Simulation summary

Q: What does DFT-LDA give for trigonal CoRuNiSi$_{6}$ [P3m1]?
A: The DOS within ~0.2 eV of E$_{F}$ is 0.363 states/eV per atom.

Q: What does GGA-PBE give for Mn3FeGe4 [R3] (at 6 GPa)?
A: The DOS within ~0.2 eV of E$_{F}$ is 0.541 states/eV per atom, the spin polarization P close to the Fermi level is -47.23 % and the largest local magnetic moment (spin contribution) is 1.988 μ_B.

Task: estimate the DFT-LDA result for Al2NP [P-3m1].
Answer: DOS within ~0.2 eV of E$_{F}$ 0.205 states/eV per atom

Task: estimate the GFN1-xTB (tight binding) result for rhombohedral TaSi$_{4}$C$_{5}$ [R3m].
Answer: DOS within ~0.2 eV of E$_{F}$ 0.321 states/eV per atom, Voigt–Reuss–Hill shear modulus 97.86 GPa, E$_{Hill}$ 249.6 GPa, C11 348.4 GPa, C12 117.8 GPa and C13 90.08 GPa

Task: estimate the r²SCAN result for trigonal NbWS$_{2}$Te$_{2}$ [P3m1] (uniaxial strain ∥ [1$\bar{1}$00]: +1%, transverse dimensions constant).
Answer: DOS within ~0.2 eV of E$_{F}$ 0.608 states/eV per atom

Task: estimate the rSCAN result for tetragonal AgNi$_{3}$Al$_{4}$ [P4/mmm].
Answer: DOS within ~0.2 eV of E$_{F}$ 0.313 states/eV per atom

Task: estimate the rev-vdW-DF2 result for hexagonal TiZrS$_{4}$ [P$\bar{6}$m2] (in the unit cell of TiMoS$_{4}$) (remark: doubtful).
Answer: DOS within ~0.2 eV of E$_{F}$ 0.189 states/eV per atom

Task: estimate the DFT-LDA result for orthorhombic CePtSi$_{2}$ [Cmcm] (+1% biaxial strain parallel to (100)).
Answer: DOS within ~0.2 eV of E$_{F}$ 1.517 states/eV per atom, spin polarization P close to the Fermi level 36.16 % and largest local magnetic moment (spin contribution) 0.217 μ_B
Measurements on unstrained CePtSi2 (CeNiGe2-type orthorhombic, Cmcm) find an ordered moment of 0.45 μB (powder, for Ce, 0.3 K, neutron diffraction).

Q: What does LDA (VWN) give for cubic Fe$_{7}$Co [Im$\bar{3}$m]?
A: The DOS within ~0.2 eV of E$_{F}$ is 0.906 states/eV per atom, the spin polarization P close to the Fermi level is 25.89 % and the largest local magnetic moment (spin contribution) is 2.311 μ_B.

Q: What does GGA-PBE give for CaF2-type CoSi$_{2}$ (+1.5% [110] uniaxial strain)?
A: The DOS within ~0.2 eV of E$_{F}$ is 0.334 states/eV per atom and the average v$_{F}$ is 7.527 10⁵ m/s.

Task: estimate the r²SCAN result for rhombohedral TiCu [R$\bar{3}$m] (in the unit cell of TiAl).
Answer: DOS within ~0.2 eV of E$_{F}$ 1.514 states/eV per atom

Task: estimate the PW91 result for orthorhombic TiTaAl$_{6}$ [Cmmm] (-1.5% biaxial strain parallel to (001)).
Answer: DOS within ~0.2 eV of E$_{F}$ 0.290 states/eV per atom

Q: What does r²SCAN give for orthorhombic Ru$_{5}$Ni$_{3}$Ag$_{2}$ [Cmmm] (in the unit cell of Ru$_{5}$Pt$_{3}$Ag$_{2}$) (remark: doubtful: a missing or small moment may come from starting with too little spin, or none)?
A: The DOS within ~0.2 eV of E$_{F}$ is 1.450 states/eV per atom.

Q: What does GGA-PBEsol give for CrB-type ScSi [Cmcm]?
A: The DOS within ~0.2 eV of E$_{F}$ is 0.532 states/eV per atom and the average v$_{F}$ is 4.154 10⁵ m/s.

Q: What does DFT-LDA give for Ta2MoTiSi4 [Pmm2]?
A: The DOS within ~0.2 eV of E$_{F}$ is 0.448 states/eV per atom.

Q: What does r²SCAN give for tetragonal Zr$_{2}$Ir$_{3}$Pt$_{3}$B$_{2}$ [P4mm]?
A: The DOS within ~0.2 eV of E$_{F}$ is 0.376 states/eV per atom.

Q: What does GGA-PBE give for MnTe [P63/mmc] (remark: doubtful)?
A: The DOS within ~0.2 eV of E$_{F}$ is 0.328 states/eV per atom.

Q: What does vdW-DF-C09 give for tetragonal Al$_{2}$Rh [P4/mmm]?
A: The DOS within ~0.2 eV of E$_{F}$ is 0.418 states/eV per atom and the average v$_{F}$ is 7.240 10⁵ m/s.

Q: What does GGA-PBE give for cubic NaLaFeTaO$_{6}$ [F$\bar{4}$3m] (P = 6 GPa)?
A: The DOS within ~0.2 eV of E$_{F}$ is 0.365 states/eV per atom, the spin polarization P close to the Fermi level is -100 % and the largest local magnetic moment (spin contribution) is 0.917 μ_B.

Q: What does GGA-PBE give for monoclinic TiMoGe$_{2}$Si$_{2}$ [C2]?
A: The DOS within ~0.2 eV of E$_{F}$ is 0.455 states/eV per atom.

Q: What does GGA-PBE give for orthorhombic Ag$_{3}$Sn (+2.25% [100] uniaxial strain)?
A: The DOS within ~0.2 eV of E$_{F}$ is 0.282 states/eV per atom, the strain energy is 1.853 meV atom⁻¹ and the stress along the uniaxial loading direction (positive for tension) is 1.479 GPa.

Task: estimate the GGA-PBE result for Ge5C3 [P-43m] (on the lattice of Si5C3).
Answer: DOS within ~0.2 eV of E$_{F}$ 0.063 states/eV per atom

Task: estimate the r2SCAN+rVV10 result for monoclinic HfTa$_{2}$NbC$_{4}$ [Cm] (-1.5% biaxial strain parallel to (001)).
Answer: DOS within ~0.2 eV of E$_{F}$ 0.291 states/eV per atom

Task: estimate the DFT-LDA result for GeSiCSn [Cm] (at 20 GPa).
Answer: DOS within ~0.2 eV of E$_{F}$ 0.275 states/eV per atom